Simulation summary

compound & space group & system & theory & calculated band gap [eV] & lab value \\
\hline
LiInPI & R3m & - & optB88-vdW & 0.66 & - \\
NbTi$_{5}$C$_{2}$N$_{2}$ & #5 & (001) biaxial strain, ε = -1% & PBEsol & 0.00 & - \\
TaNbRu$_{5}$Pt & #25 & (001) biaxial strain, ε = -3% & r²SCAN & 0.00 & - \\
Hg$_{2}$SeS & #115 & - & rev-vdW-DF2 & 0.00 & - \\
ZrSn$_{2}$S$_{6}$ & #12 & (001) biaxial strain, ε = -2.25% & PBEsol & 0.68 & - \\
ScBP2 & Amm2 & - & WC & 0.00 & - \\
TeSe$_{5}$ & #1 & - & LDA & 0.19 & - \\
Zr2N2O & I4/mmm & at 3 GPa & GW (G0W0 from PBEsol) & 2.73 & - \\
BaHI & P4/nmm & - & r²SCAN & 3.04 & - \\
Sc$_{2}$InGaN$_{4}$ & #25 & - & LDA & 1.54 & - \\
ScInAl$_{2}$Se$_{6}$ & #146 & - & GW (G0W0 from PBE) & 2.08 & - \\
Mn$_{2}$AuSi & #123 & - & LDA & 0.00 & - \\
LuTlSe$_{2}$ & #166 & constrained to the ScTlSe$_{2}$ lattice & HSE03 & 1.01 & - \\
BaO$_{2}$ (barium peroxide) & #65 & - & GW (G0W0 from PBEsol) & 3.70 & - \\
Ga$_{2}$TeSe & #164 & +1.5% [1-100] uniaxial strain, lateral dimensions fixed & PBE0 & 1.69 & GaTe0.5Se0.5 (alloy, monoclinic, C2/m): band gap 1.8 eV (nanostructure, photoluminescence) \\
Bi$_{2}$PbCd & P$\bar{4}$m2 & - & LAK & 0.00 & - \\
NaCu$_{3}$Ru$_{2}$S$_{6}$ & #12 & shear strain of +3.38% between the [100] and [010] directions & PBE & 0.00 & - \\
InGa$_{3}$O$_{6}$ & #146 & - & HSE06@PBE & 3.42 & (In0.25Ga0.75)2O3 (alloy): band gap 4.55 eV (film) \\
GeSc$_{2}$Se$_{2}$Te$_{2}$ & #119 & (001) biaxial strain, ε = -2% & GLLB-SC & 0.80 & - \\
SnGeSiSe$_{6}$ & #3 & (100) biaxial strain, ε = +0.8% & HSE06@PBE & 1.05 & - \\
WMoS$_{4}$ & #187 & P = 1.5 GPa & GW (G0W0 from LDA) & 1.11 & WMoS4 (alloy, P63/mmc) at ambient pressure: band gap 1.4 eV (photoluminescence at ambient conditions) \\
cubic perovskite STO & - & (001) biaxial strain, ε = -1% & LDA & 1.79 & unstrained SrTiO3 (Pm-3m): band gap 3.2 eV (bulk) \\
Mg$_{14}$AgSb & #187 & +2% uniaxial deformation along [0001] & TPSS & 0.00 & - \\
SiGe$_{5}$N$_{8}$ & #6 & (010) biaxial strain, ε = -1% & HSE06@PBE & 4.20 & - \\